Simulation summary

According to HISS, the (001) surface of lithium peroxide (#62) (9.2 Å slab) has a computed lowest direct bandgap of 4.812 eV. In the lab, bulk LiO (P63/mmc) shows an optical gap of 3.0 eV (powder, 295 K, UV/Vis diffuse reflectance).
According to SCAN, Pb3SnSe4 (#123) (remark: doubtful: the gap is so narrow that the bands may be crossed or inverted) has a computed lowest direct bandgap of 0.064 eV.
According to HSE06, the (001) surface of bismuth oxysulfide (#58) (7.6 Å slab) has a computed lowest direct bandgap of 2.556 eV.
At the HISS level, Rb2CaZn2Se4 (#12) shows a computed lowest direct bandgap of 3.187 eV and a harmonic average of the effective mass of holes over crystal directions of 0.846 m_e.
At the MS-B86bl level, germanium ditelluride (#15) (remark: doubtful: the gap is so narrow that the bands may be crossed or inverted) shows a computed lowest direct bandgap of 0.407 eV.
According to HSE06, Li2TeF6 (#162) has a computed lowest direct bandgap of 5.594 eV and a harmonic average of the effective mass of holes over crystal directions of 1.358 m_e.
At the OFR2 level, ordered MgGe0.5Si0.5N2 (#31) shows a computed lowest direct bandgap of 2.573 eV.
According to HSE06+D3, a 2D sheet of Sb2SeTe2 (#12) (2L) has a computed lowest direct bandgap of 0.760 eV. Experimentally, bulk Sb2SeTe2 (alloy, R-3m) has a band gap of 0.42 eV (98 K, FTIR).
At the HSEsol level, a (010)-oriented film of BeZnS2 (around 7 Å thick, {110} surface in the parent cubic setting, substitutional Te on the outermost S sites) shows a computed lowest direct bandgap of 2.859 eV.
According to HSE06, BaScAuS3 (#11) has a computed lowest direct bandgap of 1.034 eV.
According to HSE06, ordered In0.2Ga0.8P0.2As0.8 (#44) has a computed lowest direct bandgap of 1.289 eV.
At the r²SCAN+rVV10 level, the (010) surface of ordered Mg0.25Cd0.5Zn0.25O (#12) (7.9 Å slab) shows a computed lowest direct bandgap of 0.255 eV.
According to HSE03, the (100) surface of Rb4OBr2 (#139) (5.4 Å slab) has a computed lowest direct bandgap of 1.674 eV.
According to HISS, the (100) surface of CaTi2WO8 (C2/m) (7.0 Å film) has a computed lowest direct bandgap of 5.346 eV.
At the HSE06 level, the (100) surface of CdHg4SSe4 (I-4m2) (8.6 Å film) shows a computed lowest direct bandgap of 1.462 eV.
At the r²SCAN+rVV10 level, the (010) surface of FeSbSe (#14) (12.1 Å slab) shows a computed lowest direct bandgap of 0.441 eV.
At the rev-vdW-DF2 level, the (11-20) surface of SrHSBr (#186) (11.7 Å slab) shows a computed lowest direct bandgap of 3.463 eV.
At the N12-SX level, the (100) surface of RbO4Br (#62) (14.1 Å slab) shows a computed lowest direct bandgap of 5.703 eV.
According to PBEsol, the (010) surface of K2ThAu2Te4 (#12) (9.1 Å slab) has a computed lowest direct bandgap of 0.523 eV.
According to HSE06, the (010) surface of Ga3NPAs (Imm2) (3.7 Å film) has a computed lowest direct bandgap of 1.414 eV.
At the HSE06+D3(BJ) level, Bi4Sb2SeTe8 (#8) shows a computed lowest direct bandgap of 0.778 eV.
According to HSE06, the (100) surface of Ag2CdSiTe4 (#121) (9.4 Å slab) has a computed lowest direct bandgap of 1.224 eV.
At the HISS level, a (101)-oriented film of calcium chloride (thickness ≈ 14 Å, F substituted for the outermost Cl) shows a computed lowest direct bandgap of 6.546 eV.
At the LDA level, the (010) surface of barium azide (#11) (6.5 Å slab) shows a computed lowest direct bandgap of 3.880 eV.
According to HSE12s, the (001) surface of rock salt lead polonide (13.1 Å slab) has a computed lowest direct bandgap of 1.092 eV.
According to HSE06, ordered K0.5Na0.5CuTe (#164) has a computed lowest direct bandgap of 1.584 eV.
At the LDA+U level, K2UO4 (I4/mmm) shows a computed lowest direct bandgap of 3.429 eV.
According to HISS+SOC, a (100)-oriented film of AgZn2GaS4 (film thickness ca. 11 Å, Miller indices {110} referred to the underlying tetragonal lattice) has a computed lowest direct bandgap of 3.172 eV.
At the r2SCAN level, the (10-11) surface of Mg2PbF6 (#162) (10.3 Å slab) shows a computed lowest direct bandgap of 5.467 eV.
According to HSE06, the (100) surface of Cd3Zn2Te5 (I-4m2) (6.7 Å film) has a computed lowest direct bandgap of 2.260 eV. When Zn0.40Cd0.60Te (alloy, F-43m) is measured, the band gap is 1.84 eV (film, 4.5 K, exciton photoluminescence plus binding energy).
At the HSEsol level, the (11-20) surface of YAlCO (R-3m) (8.6 Å film) shows a computed lowest direct bandgap of 1.603 eV.
At the r²SCAN+D3(BJ)-ATM level, the (11-20) surface of SrRh2O6 (#162) (5.2 Å slab) shows a computed lowest direct bandgap of 0.747 eV.